Calculated properties

Formula & Symmetry & Case & Theory & Calculated smallest valence-to-conduction band gap at the same k-point [eV] & experiment \\
\hline
CsRbZn2P2 & P-3m1 & (11-20) surface, 10.2 Å film & HISS & 2.067 & - \\
BiSF(11$\bar{2}$0) & P6$_3$mc & slab thickness = 6.0 Å & HSE06 & 3.285 & - \\
Al$_2$AsBi & I$\bar{4}$2d & - & HSE06 & 1.349 & - \\
Lu2O2Se & P-3m1 & (11-20) surface, 7.4 Å film & HSE06 & 2.924 & - \\
AgGa2AsSe2 & I-4m2 & - & HSE06 & 0.904 & - \\
Pb$_6$S$_5$Te(110) & P2/m & slab thickness = 3.7 Å & HSEsol+SOC & 0.776 & - \\
BeP2 & C2/c & (001) surface, 7.5 Å film & HISS & 1.736 & - \\
RbAgF2 & R-3m & (10-10) surface, 11.8 Å film & HSEsol+SOC & 2.347 & - \\
ordered In$_{0.5}$Al$_{0.5}$Se & C2/c & - & HSE06 & 1.514 & - \\
Ca4AgCuN2 & Amm2 & (010) surface, 3.5 Å film & HSE06 & 0.619 & - \\
ordered Si$_{0.5}$Ge$_{0.25}$Sn$_{0.25}$(100) & Fmm2 & 12.1 Å slab, dangling bonds saturated with H & mTASK & 1.604 & - \\
CdS & P42/mnm & (101) surface, 10.7 Å film & PBEsol & 1.649 & bulk CdS (P63mc): band gap = 2.42 eV \\